Computed values

ordered MgAl0.5In0.5 (P2/m), neutral point defect Al_Mg (next to 4 Al, 2 In and 6 Mg), periodic cell with 32 atoms / LDA / DOS near EF (about ±0.4 eV) 0.397 states/eV per atom
TiZrCN (P4/mmm), neutral point defect v_Ti, periodic cell with 32 atoms / LDA / DOS near EF (about ±0.4 eV) 0.244 states/eV per atom
(10-10)-oriented wurtzite CdTe surface (P63mc), t_film = 4.0 Å / HSE06@PBE / calculated VBM–CBM gap 2.5 eV [experiment: CdTe (P63mc): band gap = 1.47 eV (film, UV-Vis absorption)]
(100)-oriented Cu3Sn surface (Pmmn), t_film = 8.7 Å / revPBE / workfunction 4.4 eV
ordered In0.5Ga0.5As0.5Sb0.5 (R3m), neutral point defect Sb_Ga, 52-atom supercell, referenced to the pure elements / PET-OMat-S (machine-learned potential) / ΔEf 0.9 eV
2H-SnS2 (P-3m1), two-dimensional (2D) nanosheet, 5-layer slab / PBE+D3(BJ) / average distance from each atom to its closest neighbor 2.583 Å / vertical distance between the top and bottom atoms 26.23 Å / mean spacing of neighbouring layers 5.816 Å
CaPd2As2 (I4/mmm) / PET-MAD-S 1.6 (machine-learned potential) / heat of formation -0.8 eV atom⁻¹
(010)-oriented Cd2HgSeTe2 surface (Imm2), t_film = 4.6 Å / r²SCAN / valence band maximum below the vacuum level 5.5 eV
ordered Hf0.5Zr0.5 (P-6m2), point defect Nb_Zr, -3% (0001) epitaxial strain, dopant fraction 1/18 / GGA-PBEsol / a-axis length 3.076 Å / lattice parameter c 5.160 Å / mean dopant-site bond length (CN = 12) 3.071 Å / volume change per atom -0.279 %
(110)-oriented Ir4ZnAlB4 surface (C2/m), t_film = 5.7 Å / GGA-PBEsol / workfunction 4.8 eV
Sn2Si3C5 (P3m1), P substituting for C (site 5 of 5), 1 in 15 / GGA-PBEsol / calculated widest DOS gap near the Fermi level EF 0.832 eV / calculated energy separation between the highest filled and lowest empty states 0.000 eV
(010)-oriented ordered Hf0.6Zr0.4C surface (Immm), t_film = 4.6 Å / GGA-PBEsol / surface formation energy 2.0 J m-2
ordered InAl0.5Ga0.5S3 (R3) / GGA-PBEsol / electron effective mass 0.11 m₀
GaSb (I-4m2) / r²SCAN / DOS near EF (about ±0.4 eV) 0.363 states/eV per atom
ordered Ta0.5Nb0.5WS4, point defect Cl_S (next to 1 Nb, 1 Ta and 1 W) in a sheet, 1 of 24 replaced / GGA-PBE / substitutional energy -0.4 eV
ordered HfSe0.5Te1.5 (P3m1), neutral point defect v_Hf (next to 3 Se and 3 Te), periodic cell with 24 atoms / LDA / DOS near EF (about ±0.4 eV) 0.369 states/eV per atom
HfTaNbC3 (Imm2) / r²SCAN / mean atomic volume 12 Å³ per atom
ordered Si0.5Ge0.5 (Cmc21), at a (10-10) biaxial strain of +2.4% / r²SCAN / calculated widest DOS gap near the Fermi level EF 0.352 eV / calculated energy separation between the highest filled and lowest empty states 0.352 eV [experiment: Si0.5Ge0.5 (alloy, amorphous): optical gap = 1.45 eV (film, hydrogenated a-Si,Ge:H, about 50 at.% Ge, glow discharge, Tauc plot)]
(100)-oriented PdNi3 surface (Pmmn), t_film = 8.3 Å / LDA / net magnetization 0.6 μB per atom
SnGe4SiN8 (C2/m), neutral Si-on-Ge antisite (6-fold site), 28-atom cell, from the pure elements / GGA-PBEsol / ΔEf -2.3 eV
Sc2PBrCl2 (P4/mmm) / PBE+rVV10L (remark: doubtful) / DOS near EF (about ±0.4 eV) 0.325 states/eV per atom
Ta2TiC3 (C2/m), point defect O_C (next to 6 Ta), -0.75% equibiaxial strain in (11-20) ∥ cubic {110}, replacing 1 in every 12 / GGA-PBE / DOS near EF (about ±0.4 eV) 0.315 states/eV per atom
ordered YTa0.5Nb0.5O4 (C2), point defect Br_O (site 1 of 4), 1 of 16 replaced / r²SCAN (remark: doubtful) / maximum site-projected spin moment 0.366 μB
khatyrkite (Al2Cu) / SCAN / DOS near EF (about ±0.4 eV) 0.331 states/eV per atom
LaMnSi2 (Cmcm), neutral point defect Mn_i, 32-atom supercell, referenced to the pure elements / GGA-PBEsol / ΔEf 1.7 eV
ordered HfSnSe0.5S3.5 (P1) / GGA-PBEsol (remark: doubtful: the gap is so narrow that the bands may be inverted) / orientationally averaged effective hole mass (harmonic average) 0.445 m₀
TiSnS4 (C2/m), sheet, 1 layer / r²SCAN+rVV10 (remark: doubtful: it includes the strain energy of another functional's geometry) / heat of formation -0.9 eV atom⁻¹
Li4AgCl3Br2 (Immm) / r²SCAN (remark: doubtful: it includes the strain energy of another functional's geometry) / heat of formation -1.7 eV atom⁻¹
GaP, neutral point defect v_P, periodic cell with 32 atoms / r²SCAN (remark: doubtful) / total magnetic moment per cell 0.339 μB / maximum site-projected spin moment 0.019 μB
(001)-oriented ε-FeSi-type NiSi surface, t_film = 4.5 Å / GGA-PBEsol (remark: doubtful: it includes the strain energy of another functional's geometry) / surface formation energy 1.4 J m-2
(11-20)-oriented BeZn2S3 surface (P3m1), t_film = 5.5 Å / GGA-PBEsol / calculated VBM–CBM gap 2.3 eV
ordered Ga0.5Al1.5O3 (R3), point defect Sn_Al (site 1 of 3), 1 of 12 replaced / LAK / total magnetic moment per cell 1 μB / maximum site-projected spin moment 0.347 μB